Computed values

With HSE06+D3, we obtain for Ni2NbAl (space group Fm-3m) an E_f of -0.49 eV per atom. Calculations on C15 HoPt2 with HSE06, corrected for spin-orbit coupling yield an E_f of -1.19 eV per atom. With DFT-r2SCAN, we obtain for D024 HfPd3 (space group P63/mmc) an E_f of -0.88 eV per atom. When it is measured, the formation enthalpy is -354 kJ/mol, or -0.9172 eV/atom (powder, direct synthesis calorimetry). Calculations on ScSI (space group Pmmn) with rev-vdW-DF2 yield an E_f of -1.71 eV per atom. With vdW-DF2, we obtain for Ruddlesden-Popper Ba2ZrS4 an E_f of -2.14 eV per atom. Calculations on orthorhombic La4Ni3O10 (space group Cmce) with B3LYP yield an E_f of -2.69 eV per atom. With optB86b-vdW, we obtain for antifluorite Be2B (space group Fm-3m) an E_f of 0.02 eV per atom. As measured, Be2B (Fm-3m) has a formation enthalpy of -16.7 kcal/mol (298 K). Calculations on Sc5Ga3 (space group P63/mcm) with LAK yield an E_f of -0.54 eV per atom. Experimentally, Sc5Ga3 (P63/mcm) has a formation enthalpy of -475.2 kJ/mol (powder, 298 K, direct synthesis calorimetry). With revTPSS, we obtain for Ni2Mo3O8 (space group P63mc) an E_f of -1.52 eV per atom. Calculations on A15 Cr3Ir with r2SCANh yield an E_f of 0.05 eV per atom. Calculations on ZrAu2 (space group I4/mmm) with HSE06, corrected for spin-orbit coupling yield an E_f of -0.65 eV per atom. With DFT-r2SCAN, we obtain for chalcopyrite AgInSe2 (space group I-42d) an E_f of -0.53 eV per atom. When it is measured, the formation enthalpy is -241.8 kJ/mol. With r2SCAN+D4, we obtain for B2 ScAl an E_f of -0.47 eV per atom. With DFT-r2SCAN, we obtain for B2 TiOs (space group Pm-3m) an E_f of -0.81 eV per atom. With AM05, we obtain for famatinite-type Cu3SbSe4 an E_f of -0.15 eV per atom. Measurements on it find a formation enthalpy of -178.6 kJ/mol (powder, 298 K, EMF). With DFT-HSE06, we obtain for cubic perovskite KMgF3 an E_f of -3.42 eV per atom.